Calculated properties

When YAlO₃ (yttrium monoaluminate) in Imma is calculated with HSE06@PBE, the computed largest energy gap near the Fermi level is 6.299 eV and the computed electronic gap between occupied and empty levels is 6.299 eV. When a neutral native O interstitial (Oᵢ) in HfZrTiGeO₈ in I-4 (calculated in a cell of 24 atoms) is calculated with hybrid DFT (HSE06), the computed largest energy gap near the Fermi level is 4.817 eV and the computed electronic gap between occupied and empty levels is 4.817 eV. When a neutral native O interstitial (Oᵢ) in theta-aluminium oxide (calculated in a cell of 30 atoms) is calculated with HSE06@PBE, the computed largest energy gap near the Fermi level is 5.824 eV and the computed electronic gap between occupied and empty levels is 5.824 eV. Measurements on undoped Al2O3 (θ, C2/m) find a band gap of 7.4 eV. When alpha-lead monoxide in P4/nmm is calculated with rev-vdW-DF2, the computed largest energy gap near the Fermi level is 1.308 eV and the computed electronic gap between occupied and empty levels is 1.308 eV. When PbO (P4/nmm) is measured, the band gap is 1.9 eV (tetragonal, indirect). When KNa2BN2 in I4/mmm is calculated with DFT (r2SCAN), the computed largest energy gap near the Fermi level is 2.498 eV and the computed electronic gap between occupied and empty levels is 2.498 eV. When a neutral C-site vacancy (VC) in CaCN₂ (calcium carbodiimide) in R-3m (calculated in a cell of 52 atoms) is calculated with DFT-LDA, the computed largest energy gap near the Fermi level is 2.055 eV and the computed electronic gap between occupied and empty levels is 0.890 eV. When a neutral Al-site vacancy (VAl) (site 1 of 5) in GaAl₅P₆ in Cm (calculated in a cell of 36 atoms) is calculated with hybrid DFT (HSE06), the computed largest energy gap near the Fermi level is 1.614 eV, the computed electronic gap between occupied and empty levels is 0.836 eV, the net spin magnetization integrated over the cell is 3 μ_B and the largest local magnetic moment (spin contribution) is 0.287 μ_B. We ran HSE06@PBE on neutral antisite Se on the Te sublattice (SeTe) (next to 2 Bi and 1 Sb) in BiSb₃Se₃Te₃ in Pm (calculated in a cell of 40 atoms) and found that its computed largest energy gap near the Fermi level is 0.403 eV and its computed electronic gap between occupied and empty levels is 0.403 eV. When a neutral Al-site vacancy (VAl) in Sc₂GaAlO₆ in R3 (calculated in a cell of 40 atoms) is calculated with DFT (r2SCAN), the computed largest energy gap near the Fermi level is 4.416 eV and the computed electronic gap between occupied and empty levels is 0.522 eV. When Ga₂Al₂GeO₈ in C2/m is calculated with r2SCAN+rVV10, the computed largest energy gap near the Fermi level is 3.743 eV and the computed electronic gap between occupied and empty levels is 3.743 eV. When Cs₂ClI in R-3m is calculated with PBEsol0, the computed largest energy gap near the Fermi level is 5.907 eV and the computed electronic gap between occupied and empty levels is 5.907 eV. We ran HSE06+D3(BJ) on Sn₅S₇Se₃ in P3m1 and found that its computed largest energy gap near the Fermi level is 1.409 eV and its computed electronic gap between occupied and empty levels is 1.409 eV. When Sn5S7Se3 (alloy, P-3m1) is measured, the band gap is 1.8 eV (indirect absorption edge at 5-300 K). We ran DFT-LDA on Si substituting for Al (SiAl) (site 1 of 2) in AlF₃ (aluminum trifluoride) in Cmcm (sublattice concentration 1/6) and found that its computed largest energy gap near the Fermi level is 4.974 eV and its computed electronic gap between occupied and empty levels is 0.000 eV. Experimentally, undoped AlF3 (R-3c) has a band gap of 11.0 eV (approximate value). We ran DFT (r2SCAN) on a neutral Sb-site vacancy (VSb) (6-fold site) in a sheet of Sb₂Se₃ (antimony(III) selenide) (calculated in a cell of 30 atoms) and found that its computed largest energy gap near the Fermi level is 1.150 eV and its computed electronic gap between occupied and empty levels is 0.000 eV. When neutral antisite Si on the Be sublattice (SiBe) in chalcopyrite BeSiAs₂ in I-42d (calculated in a cell of 32 atoms) is calculated with DFT-LDA, the computed largest energy gap near the Fermi level is 0.832 eV and the computed electronic gap between occupied and empty levels is 0.000 eV. When CdCl₂ (cadmium(II) chloride) in P-4m2 is calculated with PBE+D3(BJ), the computed largest energy gap near the Fermi level is 2.982 eV and the computed electronic gap between occupied and empty levels is 2.982 eV. As measured, CdCl2 (phase not stated) has a band gap of 6.7 eV (35 K, approximate, onset of interband transition above exciton peak, reflectance).